compound & space group & system & functional & remark & result & measured \\
\hline
Pb$_2$TiRuO$_6$ & I4/m & uniaxial [001] strain of +1.6% & HSE06 & - & total magnetic moment per atom 0.2 Bohr magnetons per atom & - \\
trigonal Se & P3$_1$21 & - & PBE+D3+SOC & doubtful: it relaxed to a cell whose proportions differ from the given one's by over 8% & volume per atom 25 Å3/atom & volume = 27.10 Å³/atom (diffraction) \\
Cs & Im$\bar{3}$m & - & PBE & - & c$_{44}$ 1.36 GPa; Poisson's ratio ν$_H$ in the Hill approximation 0.357 & C44 = 1.44 GPa (bcc, single crystal, 280 K), Poisson's ratio = 0.3 (bcc) \\
HgCd3S2Se2 & P3m1 & - & PBEsol & - & a 4.226 angstrom; length of lattice vector c 13.79 angstrom; density 5.916 g/cm^3; average distance from each atom to its closest neighbor 2.570 angstrom; shortest bond length from Hg to its first coordination sphere 2.558 angstrom; first-shell Hg bond distance (max.) 2.567 angstrom & - \\
In$_2$S$_3$ & R$\bar{3}$c & - & PBE & - & a 6.664 angstrom; length of lattice vector c 17.89 angstrom; density 4.719 g/cm^3; average distance from each atom to its closest neighbor 2.594 angstrom & a = 6.561, c = 17.57 Å (diffraction); In2S3 (β, I41/amd): density = 4.613 g/cm³ (single crystal) \\
Mo4GaTe8 & F-43m & +2% biaxial strain in the (001) plane, other dimensions held & PBE & - & total magnetic moment per atom 0.1 Bohr magnetons per atom & - \\
Ga$_2$AlAs$_3$ & Cc & - & LDA & doubtful: it includes the strain energy of another functional's geometry & energy difference ΔE with respect to the Imm2 ordered configuration 0.026 meV atom⁻¹ & - \\
Cu$_2$ZnSnSe$_4$ & I$\bar{4}$2m & under biaxial strain of +1.6% in the (001) plane & LDA & - & volume per atom 22 Å3/atom & unstrained Cu2ZnSnSe4 (I-42m): volume = 22.93 Å³/atom (diffraction) \\
rutile HfO$_2$ & - & - & PBEsol & - & wavenumber of the lowest-lying optical phonon at the Brillouin zone centre (negative if imaginary) 96.28 cm⁻¹ & - \\
Al$_2$Cu & P$\bar{3}$m1 & under biaxial strain of +1% in the (0001) plane & PET-OMat-S (machine-learned potential) & - & wavenumber of the lowest-lying optical phonon at the Brillouin zone centre (negative if imaginary) 111.3 cm⁻¹ & - \\
Pb2GaVO6 & P4/mmm & at 12 GPa & PBEsol & - & volume per atom 11 Å3/atom & - \\
InAlPSb & Pmm2 & - & MACE-MPA-0 (machine-learned potential) & - & volume per atom 28 Å3/atom & - \\